| formula | symmetry | case | functional | result | observed |
|---|---|---|---|---|---|
| ZrNbCN | P4/mmm | - | r2SCAN | formation energy -1.23 eV per atom | - |
| CaFe2O4-type BaLa2O4 | - | - | r2SCAN | net magnetic moment 0.00 μB per atom | - |
| HfNiH3 | Cmcm | - | r2SCAN, harmonic | mean force constant of Ni by r2SCAN 137 N/m | - |
| Y3Ni4In13 | Pm-3n | - | a learned potential, on a structure that the potential relaxed and DFT didn't | volume by a learned potential, on a structure that it relaxed and DFT didn't 21.01 Å³ per atom; formation energy by a learned potential, on a structure that it relaxed and DFT didn't -0.401 eV per atom; energy above rivals by a learned potential, on a structure that it relaxed and DFT didn't 14 meV per atom | - |
| rhombohedral LaOF | R-3m | - | PBEsol | volume 15.6 Å³ per atom | volume = 15.96 Å³/atom (diffraction) |
| Rb3Ba3SbAs2 | P-62m | - | r2SCAN+rVV10 | formation energy -0.94 eV per atom | - |
| Ca2RuH6 | Fm-3m | - | r2SCAN | volume 10.3 Å³ per atom | - |
| Al23AsO36 | P1 | - | r2SCAN+rVV10 | volume 8.6 Å³ per atom | - |
| Mg2InTe2I3 | P3m1 | - | r2SCAN+rVV10 | holes' distance to the next band at their edge 0.00 eV; electrons' least distance to the next band, among the states near their edge 0.66 eV; holes' least distance to the next band, among the states near their edge 0.00 eV; mean electron mass within the layers 0.36 mₑ | - |
| PbGeTe2 | R-3m | - | r2SCAN+rVV10 | calculated band gap 0.73 eV | - |
| BaAg3Sb2 | P-3m1 | - | r2SCAN | net magnetic moment 0.00 μB per atom | - |
| Mg5InGa | C2/m | - | r2SCAN | calculated band gap 0.00 eV | - |
| CsNb6Se8 | P-3 | - | r2SCAN+rVV10 | difference between the highest and the lowest plasma frequency 3.08 eV | - |
| ThTiGeO6 | Cm | - | r2SCAN+rVV10 | formation energy -3.12 eV per atom | - |
| SnSiO4 | I4_1/a | - | r2SCAN | density 5.99 g/cm³; energy above competing phases 183 meV/atom; cohesive energy 5.48 eV/atom | - |
| ScMgCd2 | Fm-3m | - | r2SCAN | resistivity at 300 K of a square wire 8 nm wide in r2SCAN 20.1 μΩ cm | - |
| Ag3B6O10I | R3m | gap: HSE06, wavelength: 532, thickness: 500 | an independent-particle absorption spectrum (r2SCAN, shifted to HSE06's gap) | Abbe number 30.3 | - |
| LiBr3·2H2O | P2/m | - | r2SCAN+rVV10 | lowest optical vibration at Γ -46 cm⁻¹; highest vibration at Γ, with the longitudinal shift 3727 cm⁻¹ | - |
| LiW2N4H3 | R3m | - | vdW-DF3-opt2 | density 8.29 g/cm³ | - |
| Pb3Se2Br2 | R-3m | - | r2SCAN | mean electron effective mass 0.28 electron masses | - |
| SrVO3F | Pnma | - | r2SCAN | volume 13.5 Å³ per atom | - |
| NaNbMoO6 | R3 | - | r2SCAN, an upper bound | depth of the polar well 26.8 meV per atom; barrier to reversing the polarisation 26.8 meV per atom | - |
| YCd3 | Pm-3m | wavelength: 633, thickness: 10 | PBE, from the optical spectrum | plasma energy of the free electrons 5.89 eV | - |
| BaPtGeH | P3m1 | - | r2SCAN | density 8.00 g/cm³; cohesive energy 4.13 eV/atom; states at Fermi level 0.459 per eV per atom | - |